First-principles data

trigonal Cd$_3$BeS$_2$Se$_2$ in P3m1 / PBE (remark: without LO-TO splitting) / ω$_{max}$(Γ): 504 1/cm
orthorhombic W$_2$SeO$_9$ in Cmmm / MACE-MPA-0 (machine-learned potential) (remark: without LO-TO splitting) / ω$_{max}$(Γ): 884 1/cm
tetragonal CoAgAl$_2$ in P4/mmm / r²SCAN (remark: without LO-TO splitting) / ω$_{max}$(Γ): 363 1/cm
trigonal Hf$_2$SSe$_3$ in P3m1, under biaxial strain of -1% in the (0001) plane / MACE-MPA-0+D3(BJ) (machine-learned potential) (remark: without LO-TO splitting) / ω$_{max}$(Γ): 311 1/cm
KMgScN2 in P-4m2, +2.4% uniaxial strain along [001], other dimensions held / PET-OMAD-S+D3(BJ) (machine-learned potential) (remark: without LO-TO splitting) / ω$_{max}$(Γ): 523 1/cm
cubic Mg$_2$AgCd in Fm$\bar{3}$m / PBEsol (remark: without LO-TO splitting) / ω$_{max}$(Γ): 225 1/cm
orthorhombic Ta$_2$NbC$_3$ in Ima2 / MACE-MPA-0 (machine-learned potential) (remark: without LO-TO splitting) / ω$_{max}$(Γ): 666 1/cm
orthorhombic LaFeLu$_2$O$_6$ in Amm2 / CHGNet 0.3.0 (machine-learned potential) (remark: without LO-TO splitting) / ω$_{max}$(Γ): 563 1/cm
inverse perovskite La$_3$InN / MACE-MPA-0 (machine-learned potential) (remark: without LO-TO splitting) / ω$_{max}$(Γ): 170 1/cm
rhombohedral HgZnSeTe in R3m, under biaxial strain of +1.2% in the (0001) plane / PBE (remark: without LO-TO splitting) / ω$_{max}$(Γ): 192 1/cm
rhombohedral AlF$_3$ / PBE (remark: without LO-TO splitting) / ω$_{max}$(Γ): 679 1/cm
GaAlP2 in P3m1 / PBEsol (remark: without LO-TO splitting) / ω$_{max}$(Γ): 438 1/cm
orthorhombic SiGe in Ama2, shear strain of +3% between the [001] and [010] directions / PBE (remark: without LO-TO splitting) / ω$_{max}$(Γ): 462 1/cm [expt.: Si0.5Ge0.5 (diamond-type random alloy, Fd-3m): highest zone-centre phonon 490 cm⁻¹ (film, 300 K, Raman scattering)]
MgAlCH in P4/mmm / SevenNet-0 (machine-learned potential) (remark: doubtful: it relaxed to a cell whose proportions differ from the given one's by over 8%; without LO-TO splitting) / ω$_{max}$(Γ): 1109 1/cm
cubic Sc$_2$O$_3$ in Ia$\bar{3}$, cell parameters taken from Lu$_2$O$_3$ / PBEsol (remark: without LO-TO splitting) / ω$_{max}$(Γ): 530 1/cm [expt.: unstrained Sc2O3 (Ia-3): highest zone-centre phonon 669 cm⁻¹ (powder, Raman)]
ThO2 in Fm-3m, +5.4% shear strain between [001] and [110] / PET-MAD-S 1.6 (machine-learned potential) (remark: without LO-TO splitting) / ω$_{max}$(Γ): 442 1/cm [expt.: ThO2 (Fm-3m): highest zone-centre phonon 466 cm⁻¹ (by Raman spectroscopy, on a single crystal)]
rhombohedral Co$_3$PdSi$_4$ in R3 / GFN1-xTB (tight binding) (remark: without LO-TO splitting) / ω$_{max}$(Γ): 381 1/cm
cubic Sr$_2$HfSnO$_6$ in Fm$\bar{3}$m / PBEsol (remark: without LO-TO splitting) / ω$_{max}$(Γ): 842 1/cm
cubic Pb$_2$SbPO$_6$ in Fm$\bar{3}$m / MACE-MPA-0 (machine-learned potential) (remark: without LO-TO splitting) / ω$_{max}$(Γ): 740 1/cm
tetragonal Fe$_4$CoPdNi$_2$ in P4/mmm / MACE-MPA-0 (machine-learned potential) (remark: doubtful: it relaxed to a cell whose proportions differ from the given one's by over 8%; without LO-TO splitting) / ω$_{max}$(Γ): 254 1/cm
willemite-II Si3N4 in I-43d, +2% uniaxial strain along [111], other dimensions held / GFN1-xTB (tight binding) (remark: without LO-TO splitting) / ω$_{max}$(Γ): 730 1/cm [expt.: unstrained Si3N4 (beta, P63/m): highest zone-centre phonon 1045 cm⁻¹ (ceramic, 300 K, micro-Raman)]
tetragonal TiVO$_4$ in I$\bar{4}$m2 / PBE (remark: without LO-TO splitting) / ω$_{max}$(Γ): 593 1/cm
SrF2 in Pnma, +3.6% shear strain between [001] and [010] / PBE (remark: without LO-TO splitting) / ω$_{max}$(Γ): 355 1/cm [expt.: unstrained SrF2 (fluorite, Fm-3m): highest zone-centre phonon 383 cm⁻¹ (300 K)]
rhombohedral InGaAsSb in R3m, under biaxial strain of +3.6% in the (0001) plane / revPBE (remark: without LO-TO splitting) / ω$_{max}$(Γ): 199 1/cm